Calculated properties

silicon carbide (SiC) (P-3m1) / PBE / average volume per atom: 10.7 Å³/atom; vs experiment: SiC (27-layer polytype, R3m): volume 10.34 Å³/atom (diffraction)
lithium manganese titanium bromide (LiMnTiBr6) (C2) / r2SCAN+U+rVV10 / average volume per atom: 26.3 Å³/atom
titanium manganese hydride (Ti2Mn2H) (Imma) / r2SCAN / average volume per atom: 12.0 Å³/atom
PtCOCl2 (P-1) / r2SCAN+rVV10 / average volume per atom: 20.9 Å³/atom; vs experiment: PtCOCl2 (P42/m): volume 22.04 Å³/atom (diffraction)
La3Al (Pm-3m) / r2SCAN / average volume per atom: 31.0 Å³/atom
CsLuSeBr2 (Pnma) / r2SCAN+rVV10 / average volume per atom: 32.9 Å³/atom
nickel vanadium bromide (NiV2Br6) (P2/m) / r2SCAN+rVV10 / average volume per atom: 23.7 Å³/atom
calcium lanthanum hydride (Ca2LaH7) (P3m1) / r2SCAN / average volume per atom: 12.5 Å³/atom
strontium zinc antimonide (SrZnSb2) (I4/mmm) / r2SCAN / average volume per atom: 28.0 Å³/atom; vs experiment: SrZnSb2 (Pnma): volume 28.08 Å³/atom (diffraction)
intermetallic MoTcRuZn (P4/nmm) / r2SCAN / average volume per atom: 14.2 Å³/atom
intermetallic LuMnCo4 (Cmmm) / r2SCAN / average volume per atom: 14.1 Å³/atom
copper aluminum diselenide (CuAlSe2) (P-42c) / r2SCAN / average volume per atom: 21.6 Å³/atom; vs experiment: CuAlSe2 (I-42d): volume 21.54 Å³/atom (diffraction)
cesium rubidium oxide (CsRbO) (P2_1/m) / r2SCAN+rVV10 / average volume per atom: 27.7 Å³/atom
O3-type sodium ferrite / r2SCAN+U / average volume per atom: 10.6 Å³/atom; vs experiment: NaFeO2 (Pna21): volume 13.60 Å³/atom (diffraction)
CsFeGeO4 (I-4) / r2SCAN / average volume per atom: 19.6 Å³/atom
intermetallic PdZn3 (I4/mmm) / r2SCAN / average volume per atom: 13.9 Å³/atom
potassium bismuth oxide (K3BiO4) (P-1) / PBE / average volume per atom: 19.9 Å³/atom; vs experiment: volume 18.71 Å³/atom (diffraction)
potassium molybdenum sulfide (K2Mo3S13) (Cm) / r2SCAN / average volume per atom: 26.2 Å³/atom
Ba3Mn9Sb2As6 (I4mm) / r2SCAN+rVV10 / average volume per atom: 22.8 Å³/atom
intermetallic Cs2CdSn (Cmcm), no spin / r2SCAN / average volume per atom: 46.8 Å³/atom
RhTeCl (C2/m) / r2SCAN+rVV10 / average volume per atom: 23.3 Å³/atom
manganese lead arsenide (MnPbAs) (P4/nmm) / PBE / average volume per atom: 22.1 Å³/atom
alpha-tin monosulfide / rev-vdW-DF2 / average volume per atom: 24.6 Å³/atom; vs experiment: volume 24.54 Å³/atom (diffraction)
Li3B2Cl9 (P2_1) / r2SCAN+rVV10 / average volume per atom: 23.7 Å³/atom